DFT results

r2SCAN+rVV10 predicts that MgTe (F-43m) has a volume per atom of 33 Å^3/atom. Experimentally, MgTe (P63mc) has a volume of 33.00 Å³/atom (diffraction).
r2SCAN+rVV10 gives Bi<sub>3</sub>InSn<sub>2</sub>Se<sub>8</sub> (C2/m) a volume per atom of 28 Å^3/atom.
r2SCAN+rVV10 predicts that a disordered solid solution of Cd<sub>x</sub>Zn<sub>1−x</sub>Se (x = 0.743) (F-43m) has a volume per atom of 27 Å^3/atom.
r2SCAN gives a disordered solid solution of Y<sub>x</sub>Ca<sub>1−x</sub>B<sub>6</sub> (x = 0.75) (Pm-3m) a volume per atom of 10 Å^3/atom.
r2SCAN predicts that a disordered solid solution of (Sc<sub>x</sub>Lu<sub>1−x</sub>)<sub>2</sub>O<sub>3</sub> (x = 0.896) (Ia-3) has a volume per atom of 12 Å^3/atom.
r2SCAN gives a disordered solid solution of Cu<sub>2</sub>ZnGe<sub>0.5</sub>Sn<sub>0.5</sub>S<sub>4</sub> (I-42m) a volume per atom of 19 Å^3/atom.
r2SCAN+rVV10 predicts that Ba<sub>2</sub>NiP (Imm2) has a volume per atom of 36 Å^3/atom.
r2SCAN gives a disordered solid solution of Ag<sub>x</sub>Cu<sub>1−x</sub>GaO<sub>2</sub> (x = 0.5) (R-3m) a volume per atom of 11 Å^3/atom.
r2SCAN+rVV10 gives Ta<sub>5</sub>Te<sub>2</sub> (I4/mmm) a volume per atom of 21 Å^3/atom.
r2SCAN gives a disordered solid solution of BeTe<sub>1−x</sub>Se<sub>x</sub> (x = 0.631) (F-43m) a volume per atom of 19 Å^3/atom.
r2SCAN gives hexagonal perovskite Ba<sub>3</sub>NiIr<sub>2</sub>O<sub>9</sub> a volume per atom of 14 Å^3/atom.
r2SCAN gives Ba<sub>3</sub>(BO<sub>3</sub>)P (P6<sub>3</sub>/mmc) a volume per atom of 22 Å^3/atom. In the lab, it shows a volume of 22.13 Å³/atom (diffraction).
r2SCAN gives ordered MnSb<sub>0.75</sub>As<sub>0.25</sub> (P-6m2) a volume per atom of 21 Å^3/atom.
r2SCAN predicts that a disordered solid solution of In<sub>x</sub>Ga<sub>1−x</sub>N (x = 0.367) (P6<sub>3</sub>mc) has a volume per atom of 13 Å^3/atom.
r2SCAN predicts that CuPS<sub>3</sub> (P4<sub>2</sub>/mnm) has a volume per atom of 21 Å^3/atom.
r2SCAN predicts that a disordered solid solution of (Sc<sub>x</sub>In<sub>1−x</sub>)<sub>2</sub>Ge<sub>2</sub>O<sub>7</sub> (x = 0.1) (C2/m) has a volume per atom of 13 Å^3/atom.